{"formula": "rhombohedral Zn4RbN3", "sg": "#166", "xc": "r²SCAN", "calculated VBM–CBM gap [eV]": 0.0}
{"formula": "LaPd3S4", "sg": "Pm-3n", "xc": "r2SCAN, Reuss's bound at 300 K", "r2SCAN Reuss-averaged bulk modulus at room temperature [GPa]": 103.6}
{"formula": "K2BrClF2", "sg": "Cmcm", "xc": "r2SCAN+rVV10", "ΔE_f [eV atom⁻¹]": -2.0}
{"formula": "monoclinic TiAuLi2N3", "sg": "#12", "xc": "r2SCAN+D4", "net spin moment [Bohr magnetons per atom]": 0.0}
{"formula": "cubic ZnPt2Li", "sg": "#225", "xc": "r²SCAN", "spectrally averaged (700–1350 nm) volume-normalised absorption of a small nanosphere in water [μm² per μm³]": 4.2, "spectrally averaged (400–700 nm) volume-normalised absorption of a small nanosphere in water [μm² per μm³]": 16.0}
{"formula": "orthorhombic Pt2PdZnO6", "sg": "#65", "xc": "PBEsol", "PBEsol temperature derivative of pressure at constant volume and 300 K [MPa/K]": 3.84, "abs(mean α_L) (PBEsol, 300 K) [×10⁻⁶ K⁻¹]": 6.1}
{"formula": "berndtite (SnS2)", "sg": "#164", "observed": "density = 4.5 g/cm³ (288 to 298 K), cohesive energy = 3.49 eV per atom (heats of formation)", "xc": "r2SCAN+rVV10", "theoretical density [g/cc]": 4.39, "formation energy with respect to competing phases [meV/atom]": -86, "cohesive energy of the solid [eV atom⁻¹]": 3.73}
{"formula": "cubic SnCdPt", "sg": "#216", "case": "wavelength: 633, thickness: 10", "xc": "r²SCAN", "CIELAB yellow-blue coordinate b*": 11, "C* value in CIELAB colour space": 21, "fraction of incident solar radiation absorbed by a flat surface [%]": 29, "daylight transmittance at a film thickness of 10 nm [%]": 52, "width of the photon-energy range with indefinite permittivity [eV]": 0.00, "difference in reflectivity between polarization directions at a wavelength of 633 nm [points]": 0}
{"formula": "cubic BiPbLa6O2", "sg": "#225", "xc": "r²SCAN", "net spin moment [Bohr magnetons per atom]": 0.0}
{"formula": "tetragonal Sn2Rh", "sg": "#140", "case": "compare: structure", "xc": "RPBE against the same structure", "E − E_ref (RPBE, ref: lower-energy structure in the trial report) [meV/atom]": 20}
{"formula": "ZnSnSe2", "sg": "R3m", "xc": "r2SCAN+rVV10", "static dielectric constant ε_0": 17}
{"formula": "monoclinic ZrIBr", "sg": "#11", "xc": "r2SCAN+rVV10", "net spin moment [Bohr magnetons per atom]": 0.0}
{"formula": "orthorhombic CoYB2", "sg": "#62", "xc": "r²SCAN", "√⟨v_F²⟩ [10⁵ m/s]": 1.90}
{"formula": "Li3GaF6", "sg": "R3", "xc": "PBEsol", "theoretical density [g/cc]": 3.48}
{"formula": "LiSr2MgRh", "sg": "P21/m", "xc": "r²SCAN", "ΔE_f [eV atom⁻¹]": -0.2}
{"formula": "Sr7ClF13", "sg": "P-6", "xc": "HSE06", "calculated min. direct gap [eV]": 7.91}
{"formula": "orthorhombic NiK2Te", "sg": "#63", "xc": "r2SCAN+rVV10", "remark": "without LO-TO splitting", "top zone-centre optical mode [1/cm]": 252}
{"formula": "monoclinic Ag3Cs2I7", "sg": "#6", "xc": "HSE06", "calculated VBM–CBM gap [eV]": 1.7}
{"formula": "cubic IrLiSb", "sg": "#216", "case": "wavelength: 633, thickness: 10", "xc": "PBEsol", "smallest principal plasma frequency ħω_p [eV]": 6.58, "intermediate-to-maximum principal plasma frequency ratio": 1, "optical transmission window width above the lowest-energy plasmon [eV]": 0.00, "R at 633 nm [%]": 62, "plasmonic quality factor −ε_1/ε_2 at 633 nm": 0.67, "CIELAB lightness": 81}
{"formula": "rhombohedral HfSe2", "sg": "#166", "xc": "r2SCAN+D4", "CBM effective mass [m0]": 0.45}
{"formula": "AgZnIn4", "sg": "I422", "xc": "PBEsol, Reuss's bound at 300 K", "PBEsol Reuss bulk modulus K_R at room temperature [GPa]": 51}
{"formula": "trigonal MoLiCsO4", "sg": "#143", "observed": "MoLiCsO4 (F-43m): optical gap = 4.2 eV (single crystal, optical absorption edge)", "xc": "r2SCAN+U", "calculated min. direct gap [eV]": 4.96}
{"formula": "tetragonal CdTl2SiTe4", "sg": "#121", "xc": "r²SCAN", "high-frequency dielectric constant": 10.61}
{"formula": "Na2O2", "sg": "Pa-3", "observed": "Na2O2 (P-62m): formation enthalpy = -510.9 kJ/mol (298 K)", "xc": "r2SCAN+rVV10", "ΔE_f [eV atom⁻¹]": -1.2}